Calculated properties

Crystal, Space group, Case, Functional, Average volume per atom [Å³ per atom], expt.
Se3 Te5 W4, Pm, -, r²SCAN+D3(BJ), 24.0, -
Al1 Ge1 Sm1, I4₁md, -, PET-OMat-S (machine-learned potential), 21.9, -
Hf1 N2 Zr1, C2/m, -, DFT-PBEsol, 11.6, -
Ga2 Se2 Te1, R3m, -, DFT (LDA), 22.5, Ga2 Se2 Te1 (I41md): volume = 28.26 Å³/atom (diffraction)
Ag1 Fe3 Mn4 O12, Im3̄, -, PBE+U, 10.4, -
δ-titanium nitride, -, -, DFT-PBEsol, 9.3, volume = 9.51 Å³/atom (diffraction)
W2C, Pbcn, -, PET-OMat-S (machine-learned potential), 12.7, -
WMo2N3, C2/m, C2/m order with 50% unlike pairs, DFT-PBE, 10.1, -
Cu2 In1 O4 Sc1, P2/m, -4.5% [100] uniaxial strain, DFT-PBEsol, 12.9, -
Ba3 Co1 O6 Sc1, R3̄c, -, PBE+U, 15.1, -
Ir2 Mg1 Sn1, Fm3̄m, -, DFT-PBE, 16.1, -
Ga2Cu, P4/mmm, -, DFT-PBE, 17.2, volume = 15.59 Å³/atom (diffraction)